DFT results

- Ga5N2P2As(11-20) slab (R3m), slab thickness = 7.2 Å: DFT-LDA conduction band minimum below the vacuum level 4.44 eV
- C, P substituting for C in a sheet, 3.12% P: DFT (PBE) conduction band minimum below the vacuum level 4.19 eV
- B3 AlAs(110) slab, slab thickness = 16.2 Å: DFT (PBEsol) conduction band minimum below the vacuum level 4.39 eV [lab value: AlAs (F-43m): electron affinity = 3.5 eV (approximate value)]
- rock-salt MgSe(110) slab (Fm-3m), slab thickness = 7.8 Å: DFT (PBE) conduction band minimum below the vacuum level 3.82 eV
- SnGeO4(100) slab (I-4m2), slab thickness = 5.8 Å: r2SCAN meta-GGA conduction band minimum below the vacuum level 4.83 eV
- Sr2ZrTiO6 (I4/m), (100) surface, 11.2 Å film: DFT (PBE) conduction band minimum below the vacuum level 2.78 eV
- ZrSn2S6, sheet: r2SCAN meta-GGA conduction band minimum below the vacuum level 5.64 eV
- BaCd2Sb2, slab model of the (10-11) surface, ~7 Å thick, indexed on the ordered crystal's axes: DFT (PBEsol) conduction band minimum below the vacuum level 3.20 eV
- wurtzite ZnO (P63mc), (10-10) surface, 11.2 Å film: r2SCAN meta-GGA conduction band minimum below the vacuum level 4.71 eV [lab value: electron affinity = 4.6 eV ((10-10) face)]
- MgHfN2(110) slab (I-42d), slab thickness = 3.4 Å: optB88-vdW conduction band minimum below the vacuum level 2.48 eV
- Ga4AlAs5(010) slab (Cm), slab thickness = 6.0 Å: HSE06@PBE conduction band minimum below the vacuum level 4.64 eV
- CuPt-ordered Ga2AsSb(11-20) slab, slab thickness = 4.2 Å: DFT (PBEsol) conduction band minimum below the vacuum level 3.84 eV